{"compound": "MnSiN₂", "space_group": "Pna2₁", "method": "PBE0", "theoretical Eg^dir [eV]": 5.115, "largest single-site spin moment (m_max) [μ_B]": 4.326}
{"compound": "AlBN2", "space_group": "P3m1", "system": "at 5 GPa", "method": "GW (G0W0 from PBE)", "theoretical energy band gap [eV]": 5.38}
{"compound": "Mg₂CuZnO₄", "space_group": "P4/mmm", "method": "DFT-LDA", "average DOS within approximately ±0.2 eV of the Fermi level [states/eV per atom]": 0.173}
{"compound": "Mo₃ReS₅Se₃", "space_group": "P3m1", "system": "+0.8% biaxial strain in the (0001) plane", "method": "PBE+D3(BJ)", "cell parameter a [Å]": 3.237, "unit cell dimension c [Å]": 24.36, "D_calc [g/cm^3]": 6.548, "average nearest-neighbor distance ⟨dNN⟩ [Å]": 2.444, "min. Re–1NN distance [Å]": 2.389, "maximum first-shell bond length around rhenium [Å]": 2.390}
{"compound": "HfSi₃O₈", "space_group": "P2", "system": "+1.5% biaxial strain in the (001) plane", "method": "DFT (PBEsol)", "theoretical Eg^dir [eV]": 4.556}
{"compound": "KMn2O3", "space_group": "R-3m", "method": "DFT (r2SCAN)", "magnetic moment [μB/atom]": 1.30}
{"compound": "Sc₅InN₆", "space_group": "C2/m", "system": "+1.6% biaxial strain in the (001) plane", "method": "DFT (PBE)", "theoretical Eg^dir [eV]": 0.942}
{"compound": "L10 PdFe", "space_group": "P4/mmm", "method": "PET-OMat-S (machine-learned potential)", "heat of formation [eV atom⁻¹]": -0.06}
{"compound": "Os", "space_group": "P6₃/mmc", "method": "DFT (PBE)", "average DOS within approximately ±0.2 eV of the Fermi level [states/eV per atom]": 0.575, "mean carrier speed at the Fermi energy [10⁵ m/s]": 7.963}
{"compound": "GaSe", "system": "sheet", "method": "PET-OMat-S+D3(BJ) (machine-learned potential)", "wavenumber of the lowest-lying optical phonon at the Brillouin zone centre (negative if imaginary) [1/cm]": 52.96}
{"compound": "TaNb₃As₂P₂", "space_group": "Pmm2", "method": "DFT (PBE)", "remark": "doubtful", "average DOS within approximately ±0.2 eV of the Fermi level [states/eV per atom]": 0.119}
{"compound": "Ca₂InTaO₆", "space_group": "P4/mmm", "method": "HSEsol", "theoretical Eg^dir [eV]": 4.160}
{"compound": "In₂NAs", "space_group": "P3m1", "method": "revPBE", "cell volume per atom [A^3/atom]": 22.7}
{"compound": "Mo₄GaCP₂", "space_group": "P-3m1", "method": "DFT (PBEsol)", "average DOS within approximately ±0.2 eV of the Fermi level [states/eV per atom]": 0.669}
{"compound": "ZrTaSi₄", "space_group": "F222", "method": "DFT (PBEsol)", "D_calc [g/cm^3]": 7.019, "average nearest-neighbor distance ⟨dNN⟩ [Å]": 2.588, "cell parameter a [Å]": 4.923, "b-axis lattice constant [Å]": 8.432, "unit cell dimension c [Å]": 8.766, "⟨d⟩ from the Zr site to its 14 NNs [Å]": 2.902}
{"compound": "Cd6S5Se", "space_group": "P3m1", "method": "DFT (r2SCAN)", "remark": "doubtful: it includes the strain energy of another functional's geometry", "heat of formation [eV atom⁻¹]": -0.80}
{"compound": "Ba₂TiSnO₆", "space_group": "Fm-3m", "method": "DFT-LDA", "theoretical Eg^dir [eV]": 3.200}
{"compound": "Al₄B₃P₇", "space_group": "Cm", "method": "PET-OMat-S+D3(BJ) (machine-learned potential)", "heat of formation [eV atom⁻¹]": -0.35}
{"compound": "BaMgTe2O7", "space_group": "Ama2", "system": "+1.5% uniaxial strain along [100]", "method": "LAK", "effective mass of electrons [mₑ]": 1.00}
{"compound": "MoSeTe", "space_group": "P63mc", "method": "MS2", "effective mass of electrons [mₑ]": 0.52}
{"compound": "orthorhombic perovskite BaTiO₃", "method": "revPBE", "remark": "doubtful: it includes the strain energy of another functional's geometry", "energy relative to the P4mm phase [meV/atom]": -1.46}
{"compound": "Fe₂CoNiB₄", "space_group": "Pm", "method": "PET-OMat-S (machine-learned potential)", "shear modulus (VRH average) [GPa]": 136.6, "Hill Young's modulus EH [GPa]": 350.5}
{"compound": "CdI2-type FeBr₂", "space_group": "P-3m1", "method": "DFT-LDA", "magnetic moment [μB/atom]": 0.00, "expt.": "saturation moment per atom 1.416 μB (in a saturating field, 4.2 K, magnetization above the metamagnetic transition at 3.15 T)"}
{"compound": "Sn₂GeC", "space_group": "P-4m2", "method": "DFT (PBEsol)", "c13 [GPa]": 57.05, "c33 [GPa]": 122.1, "c44 [GPa]": 51.38, "isotropic Poisson ratio (VRH)": 0.287, "theoretical Vickers hardness (Hv, empirical model) [GPa]": 5.909, "longitudinal acoustic velocity (polycrystalline average) [km s⁻¹]": 4.601}